orthorhombic In6GaPAs6 [#44] by PBE → ΔE_f -0.24 eV per atom
rhombohedral RuNiSi4 [#166] by r2SCAN → ΔE_f -0.33 eV per atom
CsCl-type RuSc by LDA → ΔE_f -0.56 eV per atom [observed: formation enthalpy = -89 kJ/mol (powder, direct synthesis calorimetry)]
rhombohedral Zr4WC5 [#166] by PBEsol → ΔE_f -0.75 eV per atom
orthorhombic MnFe2Pd4Ni5 [#25] by LDA (remark: doubtful: it includes the strain energy of another functional's geometry) → ΔE_f 0.00 eV per atom
monoclinic Li6SiMoO8 [#6] by PBE → ΔE_f -2.33 eV per atom
rhombohedral Ru2Co2PtSi10 [#160] by MACE-MPA-0 (machine-learned potential) → ΔE_f -0.39 eV per atom
Mn2NiGaN [P4/mmm] by PET-OMat-S (machine-learned potential) → ΔE_f -0.30 eV per atom
monoclinic ordered Sn0.5Si2.5N4 [#6] by PBEsol → ΔE_f -0.86 eV per atom
monoclinic ordered W0.5Mo0.5SSe [#6] by optB86b-vdW (remark: doubtful: it includes the strain energy of another functional's geometry) → ΔE_f -0.81 eV per atom
rhombohedral ordered In0.4Al0.6Sb0.4As0.6 [#160] by optB88-vdW → ΔE_f -0.31 eV per atom
hexagonal PbCdSe2 [#187] by LDA (remark: doubtful: it includes the strain energy of another functional's geometry) → ΔE_f -0.21 eV per atom